Computed values

[PBE+D3] mohite (Cu2SnS3), (100) biaxial strain, ε = -0.8%: mean atomic volume = 20.0 A^3/atom; vs expt.: unstrained Cu2SnS3 (Cc): volume 20.11 Å³/atom (diffraction)
[DFT-PBEsol] Ga2SeTe2, 2D form, in the Sb2SeTe2 lattice: average nearest-neighbor distance = 2.771 angstrom, vertical distance between the top and bottom atoms = 5.960 angstrom, average nearest-neighbor distance at the 6-coordinate Ga site = 2.831 angstrom
[AM05] cubic perovskite KNbO3: calculated E_g (direct) = 2.168 eV
[DFT-PBEsol] AgAuGa2O4 [P-6m2]: volumetric mass density = 8.836 g/cm^3, average nearest-neighbor distance = 2.017 angstrom, unit cell dimension a = 2.992 angstrom, unit-cell parameter c = 12.32 angstrom, average nearest-neighbor distance at the 6-coordinate Ga site = 1.997 angstrom
[PET-OMAD-S (machine-learned potential)] rhombohedral Sb [R-3m, rhombohedral]: elastic stiffness c44 = 31.51 GPa, polycrystalline Poisson's ratio ν (Hill average) = 0.232, speed of sound (longitudinal, polycrystalline) = 3.254 km/s, speed of sound (shear waves, polycrystal) = 1.921 km/s, Debye temperature derived from elastic moduli = 204.5 K; vs expt.: C44 39.5 GPa (single crystal, 298 K), Poisson's ratio 0.251, longitudinal speed of sound 3.4 km/s (solid, probably near melting point), transverse speed of sound 1.8 km/s (295 K), Debye temperature 211 K (rhombohedral, 0 K)
[PET-OMat-S (machine-learned potential)] TaNb3As2Sb2 [Cm, monoclinic]: mean atomic volume = 19.6 A^3/atom
[DFT-PBEsol] LaH3 [Fm-3m, cubic], [110] axis strained uniaxially by +1%: mean atomic volume = 10.4 A^3/atom
[DFT-r2SCAN] YScN2 [P4/mmm, tetragonal], [001], [110] shear strain component = +1.8%: calculated E_g (direct) = 0.411 eV
[HSE06@PBE] RuO4 [C2/c, monoclinic], 4 GPa: calculated E_g (direct) = 3.568 eV
[DFT-PBE] MgPb4Se3Te2 [Cm, monoclinic]: unit cell dimension a = 13.89 angstrom, lattice parameter b = 6.338 angstrom, unit-cell parameter c = 9.832 angstrom, volumetric mass density = 7.289 g/cm^3, average nearest-neighbor distance = 2.933 angstrom, β (conventional cell) = 134.9 degrees
[DFT (LDA)] GaB3N2P2 [P3m1, trigonal]: directional harmonic mean hole mass ⟨1/m_h*⟩⁻¹ = 0.402 m0
[DFT-PBE] TiNbO4 [P-4m2, tetragonal], 7.5 GPa: mean atomic volume = 10.1 A^3/atom
[DFT-PBE] MnFeGe2 [P21, monoclinic]: mean atomic volume = 13.1 A^3/atom
[DFT-PBE] AlBAs2 [Pmma, orthorhombic] (remark: doubtful): average DOS within approximately ±0.2 eV of the Fermi level = 0.050 states/eV per atom
[DFT-PBE] Al3B4N6P [Imm2, orthorhombic], (100) biaxial strain, ε = +3%: first-shell B bond distance (max.) = 1.742 angstrom, lattice strain Δd/d_0 of the (100) planes = -1.175 %
[PBE+D3(BJ)] In2AlGaSe6 [R3, rhombohedral] (remark: doubtful): average DOS within approximately ±0.2 eV of the Fermi level = 0.015 states/eV per atom
[PBE+SOC] CaMgAsBr [Pmm2, orthorhombic]: average electron effective mass = 0.21 m0
[DFT-PBEsol] Ta2NbW2C5 [R-3m], at 10 GPa: unit cell dimension a = 3.084 angstrom, unit-cell parameter c = 37.84 angstrom, volumetric mass density = 14.11 g/cm^3, average nearest-neighbor distance = 2.170 angstrom
[DFT-PBE] Pb2Zn2TeSe3 [Fmm2] (remark: doubtful): static k value = 14.2
[DFT-PBEsol] Fe3O4 [Fd-3m]: average DOS within approximately ±0.4 eV of the Fermi level = 0.860 states/eV per atom, electron spin polarization in an energy window around E_F = -92.98 %, max. atomic spin moment m_s = 3.009 μB; vs expt.: ordered moment 3.82 μB (single crystal, for Fe, 298 K, A (tetrahedral) site, 1.2% Ti, room temperature uncertain)
[DFT-HSE06] K2Al2SSe3 [P3m1]: calculated E_g = 0.66 eV
[PBE0@PBE] GeSi2N4 [I-42d, tetragonal]: calculated E_g = 5.31 eV
[DFT-PBE] Cu4AlGa3O8 [P-3m1, trigonal], (0001) biaxial strain, ε = -2.4%: lattice strain Δd/d_0 of the (0001) planes = 0.933 %
[DFT-PBEsol] Hf4AuAgAl6 [C2/m, monoclinic], (001) biaxial strain, ε = -1%: unit cell dimension a = 8.904 angstrom, lattice parameter b = 5.234 angstrom, unit-cell parameter c = 9.192 angstrom, volumetric mass density = 9.711 g/cm^3, average nearest-neighbor distance = 2.737 angstrom, shortest Ag–neighbor distance in the first coordination shell = 2.582 angstrom
[MACE-MPA-0+D3(BJ) (machine-learned potential)] InAlP2 [P-4m2, tetragonal]: elastic stiffness c44 = 52.82 GPa
[DFT-PBEsol] HgTe [P3221, trigonal], 2 GPa: lowest q = 0 optical phonon frequency ν_opt (minus sign if imaginary) = 27.71 cm-1
[DFT (LDA)] PbNbO3 [Pm-3m]: bulk elastic modulus = 211 GPa
[PBE+U] MgCoO2 [P21/m, monoclinic]: max. atomic spin moment m_s = 2.730 μB
[GW (G0W0@PBE)] HfZrO4 [P-4m2, tetragonal], [001] axis strained uniaxially by +3.6%: calculated E_g = 6.02 eV
[SevenNet-l3i5 (machine-learned potential)] rock-salt HfC, [001] axis strained uniaxially by +1.5%: lowest q = 0 optical phonon frequency ν_opt (minus sign if imaginary) = 265.3 cm-1
[rigid-ion Morse (force field)] Al2O3 [R3m, rhombohedral], +1.5% biaxial strain parallel to (0001), zero out-of-plane strain: energy relative to the unstrained structure = 7.648 meV per atom, mean biaxial stress (tension positive) = 8.971 GPa
[rVV10] Cd3Sn2MgO6 [P4mm]: unit cell dimension a = 4.148 angstrom, unit-cell parameter c = 11.76 angstrom, volumetric mass density = 5.702 g/cm^3, average nearest-neighbor distance = 2.228 angstrom